Task: estimate the DFT-LDA result for ZrVAs2Cl2 in Pm (remark: doubtful: it includes the strain energy of another functional's geometry).
Answer: E_form -0.83 eV/atom

Q: What does GGA-PBEsol give for a cobalt-for-ruthenium substitution (Co_Ru) in LaRu2Al2B in #123 (1 in every 8 substituted)?
A: The energy of substitution is 0.54 eV.

Q: What does PET-OMat-S (machine-learned potential) give for MgV2O6 in C2/m?
A: The average volume per atom is 13.9 Å³ per atom.
As measured, MgV2O6 (C2/m) has a volume of 11.28 Å³/atom (diffraction).

Q: What does DFT-LDA give for rutile IrO2?
A: The average volume per atom is 10.3 Å³ per atom.
As measured, it has a volume of 10.68 Å³/atom (diffraction).

Task: estimate the GGA-PBE result for a neutral nitrogen vacancy defect (Vac_N) in HfZr2CN2 in #71 (30-atom simulation cell).
Answer: mean radial displacement of the defect's first coordination shell (positive outward) 0.070 angstrom and largest displacement magnitude among host-lattice atoms 0.082 angstrom

Q: What does AM05 give for a neutral Hf-on-W antisite in HfTiW4 in F-43m (24-atom cell)?
A: The density of states within about 0.4 eV of the Fermi energy is 0.557 states/eV per atom.

Q: What does r²SCAN+D3(BJ)-ATM give for a (11-20)-oriented surface of KCaCO3F in #187 (12.9 Å thin film)?
A: The IP is 6.03 eV.

Task: estimate the GGA-PBE result for Mg9Zn2CdO12 in #12.
Answer: E_form -2.32 eV/atom

Q: What does GGA-PBE give for Pd substituting for Ni in Ni in Fm-3m (1 in 27)?
A: The energy of substitution is 0.25 eV.

Q: What does GGA-PBE give for LiFeF4 in #65 (remark: not the ground state)?
A: The lattice parameter along the a axis is 6.468 angstrom, the cell length b is 6.888 angstrom, the unit cell dimension c is 3.078 angstrom, the mass per unit volume is 3.361 g cm⁻³, the average nearest-neighbor distance ⟨dNN⟩ is 1.961 angstrom and the smallest interatomic separation is 1.897 angstrom.

Task: estimate the RPBE result for Si2CGe in Cm.
Answer: density of states within about 0.4 eV of the Fermi energy 0.176 states/eV per atom

Task: estimate the DFT-LDA result for WMoS2Se2 in #6 (remark: doubtful: it includes the strain energy of another functional's geometry).
Answer: E_form -0.85 eV/atom